First-principles data

HSE06+BSE run on SrPbSO6 in P312 finished: lowest direct exciton binding energy = 0.578 eV
PET-OMAD-S+D3(BJ) (machine-learned potential) run on Sc2CuAgSe4 in I-4, tetragonal, 4 GPa (remark: without LO-TO splitting) finished: ω_max(Γ) = 326 1/cm
hybrid DFT (HSE06) run on PtFeRe in P3m1, trigonal (remark: not the ground state) finished: net spin moment = 1.08 μB per atom
DFT (r2SCAN) run on Bi2Te3 in R-3c, rhombohedral finished: atomic volume = 38.5 Å³ per atom [lab value: Bi2Te3 (R-3m): volume = 33.87 Å³/atom (diffraction)]
PET-OMat-S (machine-learned potential) run on ordered Ga0.2Al0.8As0.8P0.2 in I-4m2, tetragonal finished: bulk modulus B0 = 68 GPa
PBEsol+SOC run on hexagonal Laves phase MoBe2 finished: theoretical energy gap = 0.00 eV
SG4 run on TaNb2AsBi2 in Imm2, orthorhombic finished: E_form = 0.02 eV/atom
hybrid DFT (HSE06) run on Rh2LaSi2C in I4/mmm, tetragonal finished: elastic stiffness constant C33 = 310.7 GPa, elastic stiffness constant C44 = 58.74 GPa, Poisson's ratio (Hill) = 0.319, isotropic aggregate VP = 6.179 km s⁻¹, transverse elastic wave velocity in the polycrystal = 3.188 km s⁻¹, θD from elastic constants = 421.3 K
DFT-PBEsol run on Y2Ga3Al3 in Pmmm finished: density of states within about 0.2 eV of the Fermi energy = 0.384 states/eV per atom, VRH shear modulus G = 53.55 GPa, Hill-averaged Young's modulus = 130.3 GPa, Poisson's ratio (Hill) = 0.217, isotropic aggregate VP = 5.332 km s⁻¹, transverse elastic wave velocity in the polycrystal = 3.205 km s⁻¹
hybrid DFT (HSE06) run on NbMoSi4 in P4/mmm finished: atomic volume = 13.9 Å³ per atom
MACE-MPA-0 (machine-learned potential) run on SrBiPO6 in P312 (remark: without LO-TO splitting) finished: ω_max(Γ) = 652 1/cm
hybrid DFT (HSE06) run on sphalerite ZnTe, ε_biax = +0.75% in the (111) plane finished: theoretical lowest direct bandgap = 2.128 eV [lab value: unstrained ZnTe (F-43m): band gap = 2.26 eV (bulk)]